Calculations on Co3Al4 in I4/mmm with SOGGA yield a V/N of 12.3 Å3/atom.
With SCAN+rVV10, we obtain for Hf4Se in Pm-3m a V/N of 23.0 Å3/atom.
With BEEF-vdW, we obtain for MgAl2Se4 in P-42m (P222 order) a V/N of 26.1 Å3/atom.
Calculations on Fr2NiF6 in Fm-3m (+0.75% biaxial strain in the (001) plane) with PET-MAD-S 1.6 (machine-learned potential) yield a V/N of 20.1 Å3/atom.
Calculations on Mg2Hg6S5Se3 in P3m1 with vdW-DF2 yield a V/N of 29.7 Å3/atom.
With r2SCAN, we obtain for TlI-type tin monosulfide (+1% biaxial strain in the (010) plane) a V/N of 25.0 Å3/atom. In the lab, unstrained SnS (Pnma) shows a volume of 24.19 Å³/atom (diffraction).
Calculations on RbBe4As3 in P4/mmm with r2SCAN yield a V/N of 18.1 Å3/atom.
Calculations on Ni5Cu2Sn in I4/mmm with PBEsol yield a V/N of 11.6 Å3/atom.
Calculations on Ti2TaNbNi2Al10 in I4/mmm with PBEsol yield a V/N of 15.0 Å3/atom.
Calculations on W3NbSe8 in P-6m2 with GFN1-xTB (tight binding) yield a V/N of 18.6 Å3/atom.
Calculations on Hf3SSe3Te2 in P3m1 with rev-vdW-DF2 yield a V/N of 26.0 Å3/atom.
With HSE06, we obtain for SrLaAgSe3 in C2/m (+0.75% biaxial strain in the (010) plane) a V/N of 28.5 Å3/atom.
With r²SCAN+D4, we obtain for SiCl4 (silicon tetrachloride) in I-43m (at 0.5 GPa) a V/N of 30.6 Å3/atom.
With HSE06+D3, we obtain for C4H10N4O2 in P-1 a V/N of 8.3 Å3/atom. Experiment gives C4H10N4O2 (P-1) a volume of 8.77 Å³/atom (295 K, diffraction).
Calculations on KHgN3O6 in R3 with vdW-DF-cx yield a V/N of 14.4 Å3/atom.
With r2SCAN, we obtain for PbSn2ZnTe4 in Pmm2 a V/N of 32.0 Å3/atom.
With r2SCAN, we obtain for NbWRuNi5 in Pmm2 a V/N of 12.3 Å3/atom.
Calculations on Mn2Co3Si in P6_3/mmc with HSE06 yield a V/N of 12.9 Å3/atom.
Calculations on B2 TiPd in Pm-3m (at 5 GPa) with r²SCAN-L yield a V/N of 15.4 Å3/atom. Measurements on TiPd (Pm-3m) at ambient pressure find a volume of 16.08 Å³/atom (diffraction).
Calculations on Cr3CP in Cmcm with PBEsol yield a V/N of 10.2 Å3/atom.
Calculations on HfNi6Ge6 in P6/mmm (-0.75% biaxial strain in the (0001) plane) with PBEsol yield a V/N of 12.9 Å3/atom.
Calculations on Zr2Te in P63/mmc with r²SCAN+SOC yield a V/N of 24.6 Å3/atom.
With MACE-MPA-0 (machine-learned potential), we obtain for V2Pt3 in Immm (-3% biaxial strain in the (100) plane) a V/N of 14.1 Å3/atom.
Calculations on Sc3HfN4 in Cmmm (-3% uniaxial strain along [001]) with r2SCAN yield a V/N of 11.2 Å3/atom.